First-principles data

Al$_4$In$_2$N$_3$Sb$_3$ [P3m1, #156] by r²SCAN+rVV10 → V/N 18.6 Å3/atom
anatase TiO2 [I41/amd] by GW (G₀W₀@PBEsol) → calculated E$_g$^dir 3.958 eV [lab value: smallest direct gap = 3.98 eV (anatase, experiment quoted from earlier work)]
h-BN [P63/mmc], -0.8% uniaxial strain along [1-100] by rev-vdW-DF2 → V/N 8.9 Å3/atom [lab value: unstrained BN (P63/mmc): volume = 9.04 Å³/atom (diffraction)]
SnSi$_4$Ge$_5$ [I-4m2, #119] by DFT (PBE) → formation energy from the elements 0.06 eV/atom
ZrVH3 [Cmcm] by optB88-vdW → net spin moment 0.11 μ_B/atom
AgLiF$_4$ [P2$_1$/c, #14] by DFT (PBEsol) (remark: doubtful) → direction-averaged hole mass m$_h$ (harmonic mean) 4.368 m₀
tantalum digermanide [I4/mmm, #139], +1% uniaxial strain along [100] by DFT (PBEsol) → softest optical mode frequency at q = 0 (negative if unstable) 166.2 cm⁻¹
HfNbO₄ [P4̄m2] by r2SCAN meta-GGA (remark: doubtful: it includes the strain energy of another functional's geometry) → formation energy from the elements -3.16 eV/atom
GeSSe [P3m1] by PET-OMAD-S+D3(BJ) (machine-learned potential) → V/N 19.4 Å3/atom
Fe$_2$MnSi [R-3m, #166], -2% biaxial strain in the (11-20) plane by CHGNet 0.3.0 (machine-learned potential) → strain energy per atom 6.812 meV/atom, mean in-plane normal stress in the tension-positive convention -5.316 GPa
hcp aluminum [P6$_3$/mmc, #194] by r²SCAN+D3(BJ) → V/N 15.7 Å3/atom [lab value: Al (Fm-3m): volume = 16.60 Å³/atom (diffraction)]
HfTiCO [R3m, #160] by DFT-LDA → electronic density of states near the Fermi level (within about 0.2 eV) 0.351 states/eV per atom, average electron speed at the Fermi level 5.421 10⁵ m/s
3C-aluminum nitride by DFT-LDA (remark: doubtful) → direction-averaged hole mass m$_h$ (harmonic mean) 0.661 m₀
ZnMgSe$_2$ [P6$_3$mc, #186], P3m1 order with 50% unlike pairs by DFT (PBE) → V/N 25.2 Å3/atom
SnSi$_4$C$_3$Ge$_2$ [R3m, #160], at 2 GPa by DFT-LDA → cell length a 3.429 Å, c 43.48 Å, mass density 4.639 g/cm3, nearest-neighbor distance averaged over all atoms 2.006 Å, minimum first-shell distance around Si 1.853 Å, longest center-to-vertex distance in the Si coordination polyhedron 2.310 Å
TaMoS$_4$ [P-6m2, #187] by rev-vdW-DF2 → calculated energy band gap 0.00 eV